[DFT (r2SCAN)] tetragonal PdCu₂ in I4/mmm, tetragonal: average volume per atom = 13 A^3/atom
[DFT (r2SCAN)] Cs3TlICl5 in F-43m: average volume per atom = 41 A^3/atom
[DFT (r2SCAN)] cubic YAlF₆ in Fm3̄m, cubic: average volume per atom = 16 A^3/atom
[DFT-PBE] rhombohedral V₂Ru₃Ge₂ in R3m, rhombohedral: average volume per atom = 15 A^3/atom
[DFT (r2SCAN)] 1T-PdSe2 in P-3m1: average volume per atom = 21 A^3/atom [measured: PdSe2 (Pbca): volume 21.20 Å³/atom (diffraction)]
[r2SCAN+rVV10] trigonal La₃NI₃ in P3̄1m, trigonal: average volume per atom = 33 A^3/atom
[r2SCAN+rVV10] U2O3Cl4 in C2/m: average volume per atom = 26 A^3/atom
[DFT (r2SCAN)] orthorhombic CsMnScTe₃ in Cmcm, orthorhombic: average volume per atom = 35 A^3/atom
[DFT (r2SCAN)] orthorhombic barium thorate in Cmcm, orthorhombic: average volume per atom = 18 A^3/atom [measured: BaThO3 (Pm-3m): volume 17.98 Å³/atom (diffraction)]
[DFT (r2SCAN)] hexagonal UFeGa in P6̄2m, hexagonal: average volume per atom = 17 A^3/atom
[r2SCAN+U] Ba3CoFeO7 in Cm: average volume per atom = 17 A^3/atom
[DFT (r2SCAN)] cubic sodium cobalt oxide in Fd3̄m, cubic: average volume per atom = 9 A^3/atom
[DFT (r2SCAN)] monoclinic tricalcium uranate in P2₁/c, monoclinic: average volume per atom = 14 A^3/atom [measured: Ca3UO6 (P21): volume 14.16 Å³/atom (diffraction)]
[r2SCAN+rVV10] hexagonal Li₂CuN in P6/mmm, hexagonal: average volume per atom = 11 A^3/atom
[DFT (r2SCAN)] orthorhombic Li₃NdMg₂Pt₃ in Amm2, orthorhombic: average volume per atom = 18 A^3/atom
[r2SCAN+rVV10] BiAlCl6 in P21: average volume per atom = 28 A^3/atom [measured: BiAlCl6 (P21/c): volume 29.79 Å³/atom (diffraction)]